{"compound": "As₂Ga₂InSb", "space_group": "#119", "method": "MACE-MPA-0 (machine-learned potential)", "remark": "without LO-TO splitting", "highest-frequency Γ mode without LO–TO splitting [cm-1]": 224}
{"compound": "BaMg₂Sb₂", "space_group": "#164", "system": "at 4.5 GPa", "method": "GGA-PBEsol", "remark": "without LO-TO splitting", "highest-frequency Γ mode without LO–TO splitting [cm-1]": 259}
{"compound": "PbSSeSn", "space_group": "#160", "method": "GGA-PBEsol", "remark": "without LO-TO splitting", "highest-frequency Γ mode without LO–TO splitting [cm-1]": 185}
{"compound": "PbF2", "space_group": "Fm-3m", "system": "at 20 GPa", "method": "PET-OMAD-S (machine-learned potential)", "remark": "without LO-TO splitting", "highest-frequency Γ mode without LO–TO splitting [cm-1]": 335, "observed": "PbF2 (Fm-3m) at ambient pressure: highest zone-centre phonon = 257 cm⁻¹ (300 K, Raman scattering)"}
{"compound": "fluorite-type cobalt disilicide", "system": "-0.75% uniaxial strain along [001]", "method": "r2SCAN meta-GGA", "remark": "without LO-TO splitting", "highest-frequency Γ mode without LO–TO splitting [cm-1]": 350}
{"compound": "L12 Ag₃In", "system": "at 7.5 GPa", "method": "GGA-PBEsol", "remark": "without LO-TO splitting", "highest-frequency Γ mode without LO–TO splitting [cm-1]": 185}
{"compound": "AgIr₂Rh", "space_group": "#156", "method": "r2SCAN meta-GGA", "remark": "without LO-TO splitting", "highest-frequency Γ mode without LO–TO splitting [cm-1]": 218}
{"compound": "InLi₂Pd", "space_group": "#216", "method": "PET-OMAD-S (machine-learned potential)", "remark": "without LO-TO splitting", "highest-frequency Γ mode without LO–TO splitting [cm-1]": 378}
{"compound": "NaSbSr", "space_group": "#189", "method": "GGA-PBEsol", "remark": "without LO-TO splitting", "highest-frequency Γ mode without LO–TO splitting [cm-1]": 201}
{"compound": "zinc-blende gallium arsenide", "space_group": "#216", "system": "-1.2% uniaxial strain along [110]", "method": "GFN1-xTB (tight binding)", "remark": "without LO-TO splitting", "highest-frequency Γ mode without LO–TO splitting [cm-1]": 218, "observed": "unstrained GaAs (F-43m): highest zone-centre phonon = 269.1 cm⁻¹ (polycrystal, 295 K, micro-Raman)"}
{"compound": "Cd₂Te₃Zn", "space_group": "#119", "method": "GGA-PBE", "remark": "without LO-TO splitting", "highest-frequency Γ mode without LO–TO splitting [cm-1]": 169}
{"compound": "CoRuSi", "space_group": "#216", "method": "PET-OMat-S (machine-learned potential)", "remark": "without LO-TO splitting", "highest-frequency Γ mode without LO–TO splitting [cm-1]": 290}